Simulation summary

tetragonal SnSi3 in P-4m2 (fixed Si3Ge cell) was studied in MACE-MPA-0 (machine-learned potential), where its min. optical phonon freq. at Γ (imag. as negative) equals 63.03 cm-1. Within r²SCAN, trigonal InSc2N3 in P-3m1 (+2% strain along the [0001] axis, no transverse cell relaxation) is found to have a min. optical phonon freq. at Γ (imag. as negative) of 113.9 cm-1, a direction-averaged optical dielectric constant of 8.464, a mean long-wavelength refractive index of 2.909 and an optical anisotropy Δn (n_e − n_o) of -0.014. Within r²SCAN, orthorhombic IrRhO4 in Cmmm (at a pressure of 16 GPa) is found to have a mean density of states in a window of roughly ±0.2 eV centred on E_F of 0.466 states/eV per atom. monoclinic ZrLi2O3 (+1.5% biaxial strain parallel to (001)) was studied in PBE, where its maximum distance from Li to its first-shell neighbors equals 2.485 Å and its lattice strain perpendicular to the (001) planes equals -0.623 %. monoclinic Zr7HfN8 in C2/m was studied in PBEsol, where its formation energy from the elements equals -1.97 eV per atom. Hf2N2O in P2 was studied in PBEsol, where its E − E(P2/c ordering) equals 2.283 meV atom⁻¹. Within r²SCAN, Sb2O5 in P21/c (at 5 GPa) is found to have a V/N of 11.1 Å³/atom. When Sb2O5 (C2/c) at ambient pressure is measured, the volume is 11.37 Å³/atom (diffraction). Within SCAN, Ge3SiO8 in Cmmm is found to have a computed minimum vertical band gap of 2.853 eV. Within PBEsol, tetragonal Al2AgCo in P4/mmm is found to have a min. optical phonon freq. at Γ (imag. as negative) of 90.99 cm-1. monoclinic Zn2Pb4SeTe5 in Pm (-2.4% biaxial strain parallel to (010)) was studied in PBE, where its computed minimum vertical band gap equals 0.837 eV. An ultrathin sheet of GaIn3S4 (biaxial strain ε_∥ = -0.5%) was studied in HSE03, where its computed minimum vertical band gap equals 2.909 eV. trigonal ReMoS3Se in P3m1 (-1% biaxial strain parallel to (0001)) was studied in PBE+D3(BJ), where its V/N equals 17.3 Å³/atom. In2Ga2N3F3 in R3 was studied in PET-MAD-S 1.6 (machine-learned potential), where its formation energy from the elements equals -1.22 eV per atom. LiAg7 in Fm-3m was studied in GFN1-xTB (tight binding), where its bulk modulus B_0 equals 94 GPa. GaAlBi2 in P3m1 (-1.6% uniaxial strain along [0001]) was studied in LDA (remark: doubtful: the k-mesh, or the interpolation on it, may be too coarse), where its mean density of states in a window of roughly ±0.2 eV centred on E_F equals 0.047 states/eV per atom. trigonal Sn2TiS3Se3 in P3m1 (+2.4% biaxial strain parallel to (0001)) was studied in PBE+D3(BJ), where its V/N equals 23.2 Å³/atom. Y2Ga3N5 in Immm was studied in PET-MAD-S 1.6 (machine-learned potential), where its V/N equals 11.7 Å³/atom. Within PET-OMat-S (machine-learned potential), NbV3Si4 in Pmmm is found to have a V/N of 13.8 Å³/atom. Within LDA, cubic PbO in Fm-3m (remark: doubtful: it includes the strain energy of another functional's geometry) is found to have a relative energy vs. the Cmce polymorph of 142.9 meV atom⁻¹. ZrW2 in Fd-3m (+1.5% biaxial strain in the (001) plane) was studied in PET-MAD-S 1.6 (machine-learned potential), where its E(ε) − E(0) equals 7.219 meV atom⁻¹ and its average in-plane normal stress (+ tensile, − compressive) equals 4.146 GPa. V2WTa2C5 in R-3m was studied in rev-vdW-DF2, where its V/N equals 10.1 Å³/atom. Within PET-OMat-S (machine-learned potential), monoclinic Li4SiGeO6 in Cm (ε_[001] = -2.4%, uniaxial) is found to have an E(ε) − E(0) of 2.090 meV atom⁻¹ and a σ (uniaxial, tension positive) of -2.590 GPa. rutile (TiO2) (+1.5% biaxial strain parallel to (001)) was studied in PBE, where its computed band-gap energy equals 1.87 eV. Experimentally, unstrained TiO2 (rutile, P42/mnm) has a band gap of 3.0 eV (bulk). Within MACE-MPA-0 (machine-learned potential), La2TiGaO6 in P4/mmm is found to have a V/N of 12.2 Å³/atom. Within PET-OMAD-S (machine-learned potential), Si3C in R3m (-2% uniaxial strain along [0001]) is found to have a min. optical phonon freq. at Γ (imag. as negative) of 137.7 cm-1. hexagonal AlN in P63/mmc was studied in LDA, where its computed minimum vertical band gap equals 2.666 eV. Measurements on AlN (F-43m) find a smallest direct gap of 5.93 eV (film, spectroscopic ellipsometry). Within SevenNet-0 (machine-learned potential), orthorhombic CuAgNa2O4 in Amm2 is found to have a V/N of 15.0 Å³/atom. Within rVV10, Ti2TaW3 in P3m1 (+1.6% biaxial strain in the (0001) plane) is found to have a mean density of states in a window of roughly ±0.2 eV centred on E_F of 1.156 states/eV per atom, an E(ε) − E(0) of 8.740 meV atom⁻¹ and an average in-plane normal stress (+ tensile, − compressive) of 5.155 GPa. tetragonal Zn2SiO4 in I-42d (ε_[001] = +1.2%, uniaxial) was studied in rigid-ion Morse (force field), where its E(ε) − E(0) equals 0.358 meV atom⁻¹ and its σ (uniaxial, tension positive) equals 0.847 GPa. zinc-blende GaSb in F-43m (+2.4% biaxial strain in the (110) plane) was studied in PBE+D4 (remark: doubtful: the pseudopotential, basis or grid may have caused an error; without LO-TO splitting), where its highest optical phonon frequency at Γ equals 218 cm-1. In the lab, GaSb (F-43m) shows a highest zone-centre phonon of 226 cm⁻¹ (by Raman scattering, on a bulk sample). B2 ZnMn in Pm-3m (-0.8% biaxial strain parallel to (001)) was studied in optB88-vdW, where its mean density of states in a window of roughly ±0.4 eV centred on E_F equals 0.681 states/eV per atom and its largest single-site spin moment (m_max) equals 3.275 Bohr magnetons. Experiment gives unstrained Mn0.50Zn0.50 (alloy, β1, CsCl type, Pm-3m) an ordered moment of 3.4 μB (for Mn, canted, total Mn moment, neutron diffraction). rhombohedral HfAl2SrO6 in R32 (at a pressure of 8 GPa) was studied in r²SCAN, where its electron effective mass m* equals 0.80 m₀.